First-principles data

[GGA-PBE] Al3 Ga1 O12 Zn6 (#8), ε_[001] = -2%, uniaxial: calculated band-gap energy = 1.44 eV
[GGA-PBE] Ni1 Pt1 Si4 Zr2 (#6): E_f = -0.67 eV/atom
[DFT-LDA] Sb2GaAs3 (P3m1): E_f = 0.10 eV/atom
[GGA-PBE] Cd1 Cu2 O4 Si1 (#164): volume = 12.4 Å3/atom
[GGA-PBE] L12 Pt3Sn: volume = 16.9 Å3/atom; vs expt.: volume 16.00 Å³/atom (diffraction)
[GGA-PBEsol] C6 Cu1 (#191): volume = 8.8 Å3/atom
[GGA-PBE] FeB-type HfSi (Pnma), +1% uniaxial strain along [100]: volume = 17.2 Å3/atom; vs expt.: unstrained HfSi (Pnma): volume 16.97 Å³/atom (diffraction)
[GGA-PBEsol] GeSi5N8 (I-4): static relative permittivity = 9.8
[GGA-PBE] Al1 Ga1 O3 (#8), biaxially strained by +1% in the (001) plane: electron band mass = 0.30 m_e
[DFT-LDA] N2 Ta1 W1 (#123), at the lattice parameters of TaNbN2: DOS near E_F (about ±0.2 eV) = 0.563 states/eV per atom
[PET-OMat-S+D3(BJ) (machine-learned potential)] Br2 Cl2 Hg1 Mg1 (#8): E_f = -1.35 eV/atom
[WC] B1 AlN: VRH shear modulus G = 234.6 GPa, VRH Young's modulus = 540.7 GPa, elastic stiffness constant C11 = 457.2 GPa, elastic stiffness constant C12 = 160.5 GPa, elastic stiffness constant C44 = 318.9 GPa; vs expt.: AlN (P63mc): shear modulus 126 GPa (ceramic, hot-pressed); AlN (phase not stated): Young's modulus 300 GPa (ceramic, solid-phase sintered)
[GGA-PBEsol] Nb1 O8 Si2 Y1 (#82), biaxially strained by +0.75% in the (100) plane (remark: doubtful: the k-points may have missed a band edge, or a crossing of bands): electron band mass = 5.09 m_e
[SevenNet-0 (machine-learned potential)] As2 Cu1 Ni1 Sr1 (#119): volume = 18.9 Å3/atom
[r2SCAN+rVV10+SOC] LaIn2N3 (P-3m1) (remark: doubtful): directionally averaged hole effective mass (harmonic mean) = 0.546 m_e
[revPBE] Nb1 Ru2 Ta1 (#123): E_f = -0.29 eV/atom
[r2SCAN meta-GGA] Co1 Ni1 Sn2 (#51): E_f = -0.06 eV/atom
[SevenNet-l3i5 (machine-learned potential)] Cr1 N2 Zr1 (#123): volume = 10.9 Å3/atom
[GGA-PBEsol] fluorite-type SrCl2 (#225): lowest Γ-point phonon frequency excluding acoustic modes (imaginary reported as negative) = 141.1 1/cm, average high-frequency dielectric constant = 3.017, polarization-averaged long-wavelength refractive index = 1.737, birefringence (n_e − n_o) = 0.000; vs expt.: electronic permittivity 2.86 (Lorentz-oscillator analysis of infrared reflectivity), refractive index 1.65 (at 589 nm)
[EAM (force field)] Mo4 Ta1 Ti1 (#38), ε_[001] = +1.6%, uniaxial: volume = 16.3 Å3/atom
[SevenNet-0+D3(BJ) (machine-learned potential)] Hf1 O8 Ti2 V1 (#8), biaxially strained by -3% in the (001) plane: volume = 12.2 Å3/atom
[AM05] Fe2IrPd3Ni2 (Pmmm): magnetization M = 1.16 μB per atom
[PET-OMat-S (machine-learned potential)] C1 Ge1 Si2 (#156), ε_[11-20] = +0.8%, uniaxial: volume = 15.3 Å3/atom
[GGA-PBEsol] cubic PbZrO3 (Pm-3m): VRH shear modulus G = 83.33 GPa, VRH Young's modulus = 215.4 GPa, elastic stiffness constant C11 = 334.4 GPa, elastic stiffness constant C12 = 92.04 GPa, elastic stiffness constant C44 = 64.59 GPa; vs expt.: C11 212.3 GPa (cubic perovskite, single crystal, paraelectric phase, about 151 K above the antiferroelectric transition, Brillouin light scattering), C44 71.3 GPa (cubic perovskite, single crystal, paraelectric phase, about 151 K above the antiferroelectric transition, Brillouin light scattering)